Computed values

HSE06 gives indium on the cobalt site (InCo) in CoGa2S4 (cobalt thiogallate) (I-4) (12.5% In-doped) a computed largest spacing between adjacent energy levels near the Fermi level of 2.690 eV, a computed energy of the lowest unoccupied state relative to the highest occupied state of 0.037 eV, a net spin magnetic moment per cell of 20 Bohr magnetons and a maximum atom-resolved spin moment of 2.588 Bohr magnetons.

Experimentally, undoped Pb3O4 (P42/mbc) has a band gap of 2.1 eV (diffuse reflectance spectroscopy). r2SCAN+rVV10 predicts that zirconium on the lead site (ZrPb) (6-fold site) in minium (lead tetroxide) (1 out of 12) has a computed largest spacing between adjacent energy levels near the Fermi level of 1.600 eV and a computed energy of the lowest unoccupied state relative to the highest occupied state of 1.600 eV.

Measurements on undoped Hf3N4 (I-43d) find a band gap of 1.8 eV (at an unstated temperature, by x-ray absorption and emission). HSE06 predicts that sodium on the hafnium site (NaHf) in cubic trihafnium tetranitride (I-43d) (1 out of 12) has a computed largest spacing between adjacent energy levels near the Fermi level of 2.264 eV and a computed energy of the lowest unoccupied state relative to the highest occupied state of 0.000 eV.

CAM-B3LYP predicts that lithium on the tantalum site (LiTa) in M-type lutetium orthotantalate (C2/c) (1 out of 4) (remark: doubtful) has a computed largest spacing between adjacent energy levels near the Fermi level of 5.609 eV.

PBEsol+D3(BJ) predicts that Ag3RbTe2 (P-3m1) has a computed largest spacing between adjacent energy levels near the Fermi level of 1.605 eV and a computed energy of the lowest unoccupied state relative to the highest occupied state of 1.605 eV.

HSE06 predicts that silicon on the gallium site (SiGa) (site 3 of 7) in Ga7P4As2Sb (R3m) (1 out of 21) has a computed largest spacing between adjacent energy levels near the Fermi level of 0.446 eV and a computed energy of the lowest unoccupied state relative to the highest occupied state of 0.000 eV.

HSE06+D3(BJ) gives TeOSe (P21/m) a computed largest spacing between adjacent energy levels near the Fermi level of 1.931 eV and a computed energy of the lowest unoccupied state relative to the highest occupied state of 1.931 eV.

M11 predicts that niobium on the molybdenum site (NbMo) in MoW2Se2Te4 (P-6m2) (1 out of 4) (remark: doubtful) has a computed largest spacing between adjacent energy levels near the Fermi level of 1.204 eV, a net spin magnetic moment per cell of 0.000 Bohr magnetons and a maximum atom-resolved spin moment of 0.000 Bohr magnetons.

r²SCAN predicts that PdK2S2 (Immm) has a computed largest spacing between adjacent energy levels near the Fermi level of 1.298 eV and a computed energy of the lowest unoccupied state relative to the highest occupied state of 1.298 eV.

PBEsol+D3(BJ) gives a neutral missing aluminum atom (VAl) (next to 2 As and 2 P) in Al2Ga2P3As (Pm) (32-site supercell) a computed largest spacing between adjacent energy levels near the Fermi level of 1.027 eV and a computed energy of the lowest unoccupied state relative to the highest occupied state of 0.000 eV.

Experiment gives undoped CaF2 (fluorite, Fm-3m) a band gap of 12.0 eV. PBEsol predicts that a neutral missing fluorine atom (VF) (4-fold site) in CaF2 (calcium difluoride) (P-62m) (54-site supercell) has a computed largest spacing between adjacent energy levels near the Fermi level of 5.821 eV and a computed energy of the lowest unoccupied state relative to the highest occupied state of 1.009 eV.

Measurements on undoped GaSe (R3m) find a band gap of 2.01 eV (295 K, photoluminescence peak). HSE06 predicts that vanadium on the selenium site (site 2 of 2) in 3R-gallium(II) selenide (1 out of 14) (remark: doubtful) has a computed largest spacing between adjacent energy levels near the Fermi level of 0.881 eV.

HSE06 predicts that Mg2Zn2STe3 (Pm) has a computed largest spacing between adjacent energy levels near the Fermi level of 2.328 eV and a computed energy of the lowest unoccupied state relative to the highest occupied state of 2.328 eV.

As measured, undoped BeS (F-43m) has a band gap of 5.5 eV. HISS predicts that tellurium on the beryllium site (TeBe) in zincblende beryllium sulphide (F-43m) (1 out of 27) has a computed largest spacing between adjacent energy levels near the Fermi level of 1.913 eV and a computed energy of the lowest unoccupied state relative to the highest occupied state of 1.913 eV.

HSE06 predicts that tellurium on the sulfur site (TeS) (next to 2 Hf and 1 Zr) in a sheet of ordered Hf0.75Zr0.25S2 (1 out of 24) has a computed largest spacing between adjacent energy levels near the Fermi level of 1.794 eV and a computed energy of the lowest unoccupied state relative to the highest occupied state of 1.794 eV.

LDA predicts that Hf3Sr2S8 (C2/m) has a computed largest spacing between adjacent energy levels near the Fermi level of 1.608 eV and a computed energy of the lowest unoccupied state relative to the highest occupied state of 1.608 eV.

When undoped BaTiO3 (tetragonal, P4mm) is measured, the band gap is 3.2 eV (approximate). B1WC gives S substituting for O (site 3 of 5) in BaTiO3 (C2221) (1 in 18) a computed largest spacing between adjacent energy levels near the Fermi level of 2.298 eV and a computed energy of the lowest unoccupied state relative to the highest occupied state of 2.298 eV.

BLYP predicts that Bi2LaLi2Na (C2/m) has a computed largest spacing between adjacent energy levels near the Fermi level of 0.457 eV and a computed energy of the lowest unoccupied state relative to the highest occupied state of 0.457 eV.

Measurements on undoped MgGeO3 (Pbca) find an optical gap of 5.68 eV (polycrystal, 295 K, diffuse reflectance). HSE06 gives tungsten on the germanium site (WGe) in magnesium metagermanate ilmenite (1 out of 8) a computed largest spacing between adjacent energy levels near the Fermi level of 3.460 eV, a computed energy of the lowest unoccupied state relative to the highest occupied state of 1.736 eV, a net spin magnetic moment per cell of 2 Bohr magnetons and a maximum atom-resolved spin moment of 1.536 Bohr magnetons.

HSE06 gives bismuth on the selenium site (BiSe) (site 1 of 6) in Cd2MgSe3 (P1) (1 out of 12) (remark: doubtful) a computed largest spacing between adjacent energy levels near the Fermi level of 0.304 eV and a net spin magnetic moment per cell of 1 Bohr magnetons.

Experiment gives undoped AlSb (zincblende, F-43m) a band gap of 1.58 eV (300 K). r2SCAN+D3(BJ)-ATM gives bromine on the antimony site (BrSb) in AlSb (aluminium antimonide) (F-43m) (1 out of 16) a computed largest spacing between adjacent energy levels near the Fermi level of 1.094 eV and a computed energy of the lowest unoccupied state relative to the highest occupied state of 0.098 eV.

EV93 predicts that Hf substituting for Lu in LuScCu2O2Se2 (P4mm) (1 in 4) has a computed largest spacing between adjacent energy levels near the Fermi level of 1.371 eV and a computed energy of the lowest unoccupied state relative to the highest occupied state of 0.000 eV.

Measurements on undoped Y2O3 (Ia-3) find a band gap of 5.6 eV (approximate value). MS0 gives silicon on the oxygen site (SiO) (site 3 of 5) in B-type yttrium(III) oxide (1 out of 27) a computed largest spacing between adjacent energy levels near the Fermi level of 1.628 eV and a computed energy of the lowest unoccupied state relative to the highest occupied state of 0.970 eV.

HSE06+D3 gives zirconium on the hafnium site (ZrHf) in HfI4 (hafnium(IV) iodide) (P2/c) (25% Zr-doped) a computed largest spacing between adjacent energy levels near the Fermi level of 2.958 eV and a computed energy of the lowest unoccupied state relative to the highest occupied state of 2.958 eV.

PBEsol0 predicts that SrPbHf2O6 (Amm2) has a computed largest spacing between adjacent energy levels near the Fermi level of 5.279 eV and a computed energy of the lowest unoccupied state relative to the highest occupied state of 5.279 eV.

HSE06 gives Zn substituting for Mg (4-fold site) in Mg3BN3 (P63/mmc) (16.7% Zn) a computed largest spacing between adjacent energy levels near the Fermi level of 2.334 eV and a computed energy of the lowest unoccupied state relative to the highest occupied state of 2.334 eV.

HSE06 predicts that a neutral missing sulfur atom (VS) (site 3 of 3) in MoWS3Te (R3m) (24-site supercell) has a computed largest spacing between adjacent energy levels near the Fermi level of 0.416 eV, a computed energy of the lowest unoccupied state relative to the highest occupied state of 0.416 eV, a net spin magnetic moment per cell of 0.000 Bohr magnetons and a maximum atom-resolved spin moment of 0.000 Bohr magnetons.

rev-vdW-DF2 gives Ge substituting for Te (6-fold site) in Te4O9 (R-3) (1 in 8) (remark: doubtful: the moment doesn't fit the electron count, so bands are partly filled on this k-mesh) a computed largest spacing between adjacent energy levels near the Fermi level of 1.961 eV and a computed energy of the lowest unoccupied state relative to the highest occupied state of 0.000 eV.

HSE06 predicts that Al2CuAgTe4 (I-4) has a computed largest spacing between adjacent energy levels near the Fermi level of 2.100 eV and a computed energy of the lowest unoccupied state relative to the highest occupied state of 2.100 eV.

Experiment gives undoped Li2O (Fm-3m) a band gap of 8.0 eV. HSE06 gives Re substituting for Li (3-fold site) in Li2O (Pnma) (6.25% Re) a computed largest spacing between adjacent energy levels near the Fermi level of 3.453 eV and a computed energy of the lowest unoccupied state relative to the highest occupied state of 2.372 eV.

HSE06 gives indium on the tin site (InSn) in SnCd3Se4 (I-42m) (1 out of 4) a computed largest spacing between adjacent energy levels near the Fermi level of 0.522 eV and a computed energy of the lowest unoccupied state relative to the highest occupied state of 0.000 eV.

BEEF-vdW predicts that gold on the magnesium site (AuMg) in MgC2 (magnesium dicarbide) (P42/mnm) (25% Au-doped) has a computed largest spacing between adjacent energy levels near the Fermi level of 1.614 eV and a computed energy of the lowest unoccupied state relative to the highest occupied state of 0.000 eV.